GaInCdSe₂Te₂ (space group C2, #5) | optB88-vdW | mean electron mass: 0.11 electron masses
Hg₃Cd₂Te₅ (space group R3m, #160), -3% biaxial strain in the (0001) plane | DFT (r2SCAN) | volume: 34.1 Å³ per atom
Ca₄PCl₅ (space group C2/m, #12), +2% uniaxial strain along [100], other dimensions held | hybrid DFT (HSE06) | computed smallest direct gap: 2.872 eV
CuNiRuTa (space group Pmmm, #47), -1.6% biaxial strain in the (001) plane | PET-OMat-S (machine-learned potential) (remark: without LO-TO splitting) | top optical phonon: 254 cm⁻¹
4H-SiC (space group P63mc), at 15 GPa | DFT (r2SCAN) | lowest optical phonon at the zone centre (negative if imaginary): 200.5 cm⁻¹ | mean lattice thermal conductivity at 300 K: 610.1 W/(m K) | lattice thermal conductivity across the c axis at 300 K: 651.6 W/(m K) | lattice thermal conductivity along the c axis at 300 K: 527.1 W/(m K) | mean lattice thermal conductivity at 300 K with a single isotope of each element: 712.8 W/(m K) [experiment: SiC (4H, P63mc): thermal conductivity = 4.9 W/(cm K), or 490 W/(m K) (very high purity, lightly n-type), thermal conductivity = 4.8 W/(cm K) (single crystal, 5e+15 carriers per cm³, in the basal plane, 298 K, n-type, steady-state temperature difference); SiC (4H, P63mc) at ambient pressure: thermal conductivity = 324 W/(m K) (single crystal, along c, 300 K, semi-insulating)]
NiCo₅Pt₂Ge₄ (space group Fmm2, #42) | DFT-PBEsol | volume: 12.7 Å³ per atom
Mo₂Nb₂CN₂ (space group Imm2, #44) | optB88-vdW | density of states within about 0.2 eV of the Fermi level: 0.456 states/eV per atom
V3Au2 (space group I4/mmm) | r2SCAN+SOC | energy of formation: -0.12 eV per atom
AlCuRu (space group P3̄m1, #164) | HSE12 | volume: 12.8 Å³ per atom
MgCu2SiSe4 (space group I-42m) | r2SCAN+rVV10 | energy of formation: -0.63 eV per atom
Cu₃Ni₂ (space group P3̄m1, #164) | DFT (r2SCAN) | energy of formation: 0.31 eV per atom
Ga₇Sc₄Si (space group Cm, #8) | r2SCAN+D3(BJ) | energy of formation: -0.48 eV per atom
Zr2InC (space group R3m) | DFT (r2SCAN) | resistivity from phonons at 300 K (in the basal plane): 10.90 μΩ cm | resistivity from phonons at 300 K (along c): 90.00 μΩ cm | electron-phonon coupling constant λ: 0.173 | electrons' mean free path at 300 K: 15.79 nm
ZnHg₄Se₅ (space group R3m, #160) | DFT (r2SCAN) | energy of formation: -0.35 eV per atom
Sn₂Co (space group I4/mcm, #140), +2.4% uniaxial strain along [100] | DFT (r2SCAN) | volume: 18.3 Å³ per atom [experiment: unstrained Sn2Co (I4/mcm): volume = 18.42 Å³/atom (diffraction)]
Al₂BaS₂Se₂ (space group Cccm, #66) | PET-OMAD-S (machine-learned potential) | energy of formation: -1.38 eV per atom
Co₂RuFeZr₂Sc₂ (space group I4mm, #107) | hybrid DFT (HSE06) | volume: 15.8 Å³ per atom
InPS₃ (space group Immm, #71) | SevenNet-l3i5 (machine-learned potential) | energy of formation: -0.26 eV per atom
Cu3Au-type SnPt₃ | DFT-PBEsol (remark: without LO-TO splitting) | top optical phonon: 176 cm⁻¹
TiZrGe₂Te₂ (space group P4mm, #99) | rMS-RPBEl | computed band gap: 0.00 eV
Zn₃BeSe₂Te₂ (space group Pmm2, #25) | DFT (r2SCAN) | density: 5.327 g/cm³ | mean distance to the nearest neighbour: 2.470 Å | lattice constant a: 4.078 Å | lattice constant b: 4.090 Å | lattice constant c: 11.55 Å | mean distance from the Zn site to its 4 nearest neighbours: 2.538 Å
NbCrBa₂S₆ (space group Fm3̄m, #225) | DFT (r2SCAN) (remark: not the ground state) | volume: 22.5 Å³ per atom
InAlAc₂Te₄ (space group Pm, #6) | DFT (r2SCAN) | mean distance from Al to its nearest neighbour: 2.706 Å | mean distance from In to its nearest neighbour: 2.867 Å
BiSrO₃ (space group R3, #146) | r2SCAN+D3(BJ)-ATM | static permittivity: 18.6